DFT results

- GeSi3 in R3m, +1.5% biaxial strain in the (0001) plane: GFN1-xTB (tight binding) volume 23.0 Å³ per atom
- trigonal MgCdHgSe3 in P3m1, trigonal: PBEsol+D3(BJ) calculated energy band gap 0.26 eV
- tetragonal MnFe2Al in I4/mmm, tetragonal: PET-OMat-S (machine-learned potential) K_0 228 GPa
- CsPbCl2Br perovskite in P4/mmm, tetragonal, +2.4% biaxial strain in the (100) plane, other dimensions held: PBEsol+D3(BJ) calculated energy band gap 1.52 eV [measured: unstrained CsPbCl2Br (alloy, Pnma): band gap 2.88 eV]
- Ag6TeSe5 in P3m1, +0.75% uniaxial strain along [0001]: DFT-PBEsol mean lateral strain ε_lat -0.235 %
- tetragonal Ti2CoCu in P4/mmm, tetragonal, +6.75% shear strain between [100] and [001]: PET-OMat-S (machine-learned potential) strain energy per atom 8.406 meV/atom, shear stress τ 3.150 GPa
- InGaSSe, 2D slab, +2% uniaxial strain along a shortest lattice vector: DFT-r2SCAN conduction band minimum below the vacuum level 4.61 eV
- rhombohedral ScInAlGaO6 in R3, rhombohedral: PET-OMat-S+D3(BJ) (machine-learned potential) volume 10.7 Å³ per atom
- monoclinic Al4NPAs2 in Cm, monoclinic, -1.5% biaxial strain in the (001) plane: DFT-PBEsol strain energy per atom 3.566 meV/atom, mean biaxial stress (tension positive) -2.094 GPa
- rhombohedral MgZnSn2O6 in R3, rhombohedral: DFT-PBEsol C13 89.66 GPa, C33 219.1 GPa, C44 49.40 GPa, Poisson's ratio (Voigt–Reuss–Hill average) 0.321, longitudinal wave velocity of the polycrystalline aggregate 6.240 km/s, speed of sound (shear waves, polycrystal) 3.207 km/s
- rhombohedral CsRbPtCl3Br3 in R3m, rhombohedral: PET-MAD-S 1.6 (machine-learned potential) K_0 12 GPa
- orthorhombic tantalum pentoxide (Ta2O5) in Pmm2, orthorhombic, +0.8% biaxial strain in the (001) plane: DFT (LDA) a 3.844 Å, unit cell dimension b 7.301 Å, c-axis lattice parameter 6.129 Å, density 8.532 g cm⁻³, average nearest-neighbor distance ⟨d_NN⟩ 1.931 Å, shortest Ta nearest-neighbour distance 1.914 Å [measured: unstrained Ta2O5 (phase not stated): density 8.2 g/cm³ (given as specific gravity)]
- rock-salt NbC in Fm-3m: DFT-PBE E_form -0.62 eV/atom [measured: formation enthalpy -140.4 kJ/mol, or -0.7276 eV/atom (298 K)]
- hexagonal palladium silicide (Pd2Si) in P63/mmc, hexagonal: DFT (LDA) density 9.800 g cm⁻³, average nearest-neighbor distance ⟨d_NN⟩ 2.509 Å, a 4.131 Å, c-axis lattice parameter 5.523 Å, avg. 1NN shell distance (Pd site) 2.712 Å [measured: Pd2Si (Fe2P type, P-62m): density 9.589 g/cm³ (X-ray density)]
- rhombohedral TaSi4C5 in R3m, rhombohedral: PET-OMat-S (machine-learned potential) lowest zone-center optical phonon frequency (negative if imaginary) 77.00 1/cm
- tetragonal Ba3HfZr2O9 in P4/mmm, tetragonal: SevenNet-l3i5 (machine-learned potential) (remark: without LO-TO splitting) ω_max(Γ) 696 1/cm